First-principles data

compound, space group, system, experiment, theory, remark, result
Cs2CaClI3, Immm, "(010) surface, 9.1 Å film", -, HSEsol, -, ionization energy 5.99 eV
HfTaSe₂Te₂, "P2/m, no. 10", "Lu incorporated on the Hf sublattice, sublattice concentration 1/4", -, HSE06+D3(BJ), -, density of states within about 0.4 eV of the Fermi level 0.314 states/eV per atom
Zr₂InN, "P6₃/mmc, no. 194", -, -, SG4, -, density of states within about 0.4 eV of the Fermi level 0.401 states/eV per atom
SrFeO₆I, "P312, no. 149", "neutral I self-interstitial, 27 atoms/cell", -, PBEsol+U+SOC, not the ground state, "net spin moment of the cell 13.99 μB; largest spin moment on one atom 4.238 μB; largest orbital moment on one atom, in size 0.072 μB"
Hf3ZrNb2N6, P-6m2, -, -, r²SCAN, -, lattice constant a 3.083 Å; lattice constant c 16.52 Å
TiRh₅Ga₄, "P4/mmm, no. 123", "(101) slab, 11.5 Å thick", -, HSE, -, density of states within about 0.2 eV of the Fermi level 0.338 states/eV per atom
HfPt₄S₄Se₆, "Cm, no. 8", "two-dimensional crystal, number of layers: 1", -, rVV10, -, ionization energy 5.40 eV
MgCd2Se3, P-3m1, "(10-10) surface, 13.7 Å film", -, HSE, -, calculated smallest direct gap 1.476 eV
MgPb₂S₂Se, "P3m1, no. 156", "(112̄0) slab, 10.1 Å thick", -, HSE03, -, ionization energy 4.87 eV
RbNdS2, R-3m, -, "a = 4.189, c = 22.89 Å (Guinier powder diffraction)", GGA-PBEsol, -, lattice constant a 4.150 Å; lattice constant c 22.55 Å; density 4.351 g/cm³; mean distance to the nearest neighbour 2.935 Å; mean distance from Nd to its 6 nearest neighbours 2.806 Å
cobalt, "P6/mmm, no. 191", "(0001) slab, 10.4 Å thick", -, GGA-PBEsol, -, net magnetic moment 1.66 μB/atom
Mg₂ZnO₃, "Cmmm, no. 65", "(010) slab, 19.1 Å thick", -, GGA-PBEsol, -, ionization energy 4.48 eV